{"compound": "PbGeBr2I2", "space_group": "P2/m", "system": "atomically thin sheet, 3 monolayers", "method": "DFT (LDA)", "ionization energy [eV]": 6.4}
{"compound": "Pt-Al compound Pt3Al", "space_group": "P4/mbm", "system": "substitutional Pd impurity at the Pt site (site 1 of 3), 1/24 substitution", "method": "DFT-PBEsol", "substitution energy [eV]": 0.1}
{"compound": "V-W compound VW3", "space_group": "Cmmm", "system": "(010) surface, film 11.1 angstroms in thickness", "method": "r2SCAN+SOC", "remark": "doubtful: it includes the strain energy of another functional's geometry", "surface energy [J/m2]": 3.4}
{"compound": "Ti-Cr-Fe-Ni compound Ti4CrFe2Ni", "space_group": "R3m", "method": "DFT-PBE", "volume [Å³/atom]": 13}
{"compound": "ordered Sc0.75In0.25N", "space_group": "Pm-3m", "method": "PET-MAD-S 1.6 (machine-learned potential)", "volume [Å³/atom]": 12}
{"compound": "Ge2PBr", "system": "substitutional C impurity at the P site in a sheet, at an equibiaxial in-plane strain of +2%, 1 of every 8 replaced", "method": "DFT-PBEsol", "work function [eV]": 5.4}
{"compound": "Ag-Cu-Sn compound AgCu2Sn", "space_group": "Cmcm", "system": "(001) surface, film 8.8 angstroms in thickness", "method": "DFT (LDA)", "work function [eV]": 4.8}
{"compound": "ordered LiSbSe1.5S0.5", "space_group": "Pm", "method": "PW91", "remark": "doubtful: the cell and its end members may not have kept one structure", "energy of mixing from LiSbS2 and LiSbSe2 in the P21/m structure [meV/atom]": 10.04}
{"compound": "KFe2As2", "space_group": "I4/mmm", "system": "(101) surface, 3.6 Å film", "method": "AM05", "density of states within about 0.2 eV of the Fermi level [states/eV per atom]": 0.639, "spin polarisation near the Fermi level [%]": -74.33, "largest spin moment on one atom [μB]": 2.177}
{"compound": "alpha-AlF3", "system": "neutral F monovacancy, 32-atom simulation cell, Al-rich chemical potentials", "method": "SevenNet-l3i5 (machine-learned potential)", "defect formation energy [eV]": 1.7}
{"compound": "Nb-W-Mo compound NbWMo", "space_group": "P3m1", "method": "DFT-PBEsol", "density of states within about 0.4 eV of the Fermi level [states/eV per atom]": 0.510}
{"compound": "ordered ZnTe0.25Se0.5S0.25", "space_group": "P-42m", "method": "DFT-PBEsol", "remark": "doubtful", "mean electronic relative permittivity": 7.675, "long-wavelength refractive index (mean over directions)": 2.770}
{"compound": "Hf3Zr2N5", "space_group": "C2/m", "system": "neutral N vacancy (next to 2 Hf and 4 Zr), 30-atom cell, from the pure elements", "method": "PET-MAD-S 1.6 (machine-learned potential)", "defect formation energy [eV]": 3.1}
{"compound": "Ru2GaAl", "space_group": "P4/mmm", "system": "(110) surface, 6.3 Å film", "method": "DFT-PBEsol", "surface energy [J/m2]": 2.2}
{"compound": "HfSnS4", "space_group": "C2/m", "method": "PBE+D3(BJ)", "energy of formation [eV/atom]": -1.1}
{"compound": "lanthanum nickel silicide LaNi2Si2", "space_group": "Fmmm", "method": "LAK", "remark": "doubtful", "density of states within about 0.4 eV of the Fermi level [states/eV per atom]": 0.671}
{"compound": "hcp Hf", "method": "DFT-PBEsol", "density of states within about 0.2 eV of the Fermi level [states/eV per atom]": 0.814, "mean Fermi velocity [10⁵ m/s]": 3.915}
{"compound": "BaCaRuO4", "space_group": "I4mm", "method": "DFT-PBE", "lattice constant a [Å]": 3.908, "lattice constant c [Å]": 12.90, "density [g/cm³]": 5.769, "mean distance to the nearest neighbour [Å]": 2.139, "mean distance from Ru to its 6 nearest neighbours [Å]": 2.004}
{"compound": "vanadium chromium arsenide VCrAs2", "space_group": "Pmc2_1", "system": "(010) surface, film 12.3 angstroms in thickness", "method": "DFT-r2SCAN", "surface energy [J/m2]": 2.2}
{"compound": "face-centered cubic Rh", "system": "(110) surface, film 5.3 angstroms in thickness", "method": "DFT-PBE", "remark": "doubtful: it includes the strain energy of another functional's geometry", "surface energy [J/m2]": 2.6}
{"compound": "Ag-Al compound AgAl3", "space_group": "P-6m2", "method": "DFT-r2SCAN", "density of states within about 0.2 eV of the Fermi level [states/eV per atom]": 0.355}
{"compound": "In2Sc2AlYN6", "space_group": "C2", "method": "DFT-PBE", "mean electron mass [m_e]": 0.50}
{"compound": "ordered HgTe0.5Se0.5", "space_group": "P-4m2", "method": "DFT (LDA)", "volume [Å³/atom]": 31}
{"compound": "lanthanum iodide LaI3", "space_group": "R-3", "system": "atomically thin sheet, 1 monolayer", "method": "PBE+D3(BJ)", "electron affinity [eV]": 3.6}
{"compound": "orthorhombic PdSi", "method": "PET-OMat-S (machine-learned potential)", "volume [Å³/atom]": 15, "observed": "volume 14.65 Å³/atom (diffraction)"}
{"compound": "Y-Pt-Ni-Bi compound Y2PtNiBi2", "space_group": "R3m", "system": "substitutional Ag impurity at the Ni site, 1/4 substitution", "method": "DFT-PBE", "substitution energy [eV]": 0.9}
{"compound": "Ni-Al compound NiAl", "space_group": "P4/mmm", "system": "substitutional Cu impurity at the Ni site, -1% (001) epitaxial strain, dopant fraction 1/16", "method": "DFT-PBE", "substitution energy [eV]": 0.8}
{"compound": "GeSnSiN4", "space_group": "Cm", "method": "r2SCAN+rVV10", "mean electron mass [m_e]": 0.19}
{"compound": "potassium silver gold phosphide K4AgAuP2", "space_group": "C2/m", "method": "DFT-r2SCAN", "remark": "doubtful: it includes the strain energy of another functional's geometry", "energy of mixing from K2AuP and K2AgP in the Cmcm structure [meV/atom]": -3.504}
{"compound": "InGaSe2", "space_group": "P-3m1", "method": "DFT (LDA)", "remark": "doubtful: it includes the strain energy of another functional's geometry", "energy of formation [eV/atom]": -0.5}
{"compound": "4H-SiC", "system": "substitutional Ga impurity at the Si site (site 1 of 2), 1/16 substitution", "method": "DFT (LDA)", "remark": "doubtful: it includes the strain energy of another functional's geometry", "substitution energy [eV]": 2.6}
{"compound": "TiPb2S6", "space_group": "P-3m1", "system": "N substituting for S (site 1 of 3), 16.7% N", "method": "PBE+D3(BJ)", "lattice constant a [Å]": 3.628, "lattice constant c [Å]": 15.75, "mean distance from the doped site to its 3 nearest neighbours [Å]": 2.311, "change in volume per atom [%]": -9.157}